DFT results

1. VZnBi [I4/mmm]: DFT (PBEsol) E_form 0.09 eV/atom
2. Al5Ga3As8 [Pmm2]: HSE06 hybrid DFT theoretical band gap 1.93 eV
3. Cd2CaS3 [C2/m, No. 12]: r2SCAN meta-GGA electron effective mass 0.43 m0
4. ZnMgS2 [P-4m2, No. 115], +1.5% (001) biaxial strain: DFT (PBEsol) volume per atom 21.0 Å3/atom
5. CoRhSr2N [P4/mmm, No. 123]: MS0 (remark: doubtful: the cell isn't fully relaxed) D(E) averaged from about 0.2 eV below to about 0.2 eV above EF 0.501 states/eV per atom, spin polarisation near the Fermi level -15.98 %, maximum atom-resolved spin moment 2.072 Bohr magnetons
6. In2ScN3 [P3m1]: DFT (PBEsol) electron effective mass 0.14 m0
7. Sc6AlGaO2 [Fmmm], -1% uniaxial strain along [010]: r2SCAN meta-GGA D(E) averaged from about 0.2 eV below to about 0.2 eV above EF 0.521 states/eV per atom, E(ε) − E(0) 1.055 meV/atom, uniaxial stress (+ tensile, − compressive) -2.034 GPa
8. TiNi [P31m, No. 157], -2% uniaxial deformation along [0001]: DFT (PBEsol) mean transverse strain ε_trans 0.798 %
9. Cu15Ir [P-6m2, No. 187]: r2SCAN meta-GGA elastic constant C33 291.0 GPa, elastic constant C44 48.25 GPa, Voigt-Reuss-Hill Poisson ratio ν_VRH 0.361, longitudinal sound speed in the polycrystalline material 4.882 km/s, transverse wave speed cT in a polycrystalline solid 2.277 km/s, θD^el 336.2 K
10. C6H14O5 [C2, No. 5], at a pressure of 4.5 GPa: r2SCAN+D3(BJ) volume per atom 6.5 Å3/atom; vs experimental value: C6H14O5 (C2) at ambient pressure: volume = 7.92 Å³/atom (296 K, diffraction)
11. MgSiO3 post-perovskite [Cmcm]: r2SCAN meta-GGA median photon energy of the optical transitions 14.44 eV
12. TaTi [P4/nmm], -1.5% biaxial strain in the (100) plane: r2SCAN meta-GGA c-axis length 6.371 Å, ρ_calc 10.87 g cm⁻³, average nearest-neighbor distance 2.819 Å, shortest Ta–neighbor distance in the first coordination shell 2.815 Å, maximum distance from Ta to its first-shell neighbors 3.370 Å, strain component in the direction normal to (100) 1.897 %
13. Al6Cu3Ag [P3m1, No. 156]: SevenNet-0 (machine-learned potential) compression modulus 98 GPa
14. GaHf4Se8 [F-43m, No. 216]: SevenNet-0 (machine-learned potential) lowest Γ-point phonon frequency excluding acoustic modes (imaginary reported as negative) 34.57 cm⁻¹
15. Fe17Y2 [R-3m, No. 166]: BEEF-vdW net magnetization 1.79 Bohr magnetons per atom; vs experimental value: saturation moment per atom = 1.768 μB (powder, 4.2 K, vibrating sample magnetometer)
16. Ga2Cr2La [I4/mmm, No. 139]: DFT (PBEsol) D(E) averaged from about 0.2 eV below to about 0.2 eV above EF 0.885 states/eV per atom, maximum atom-resolved spin moment 2.767 Bohr magnetons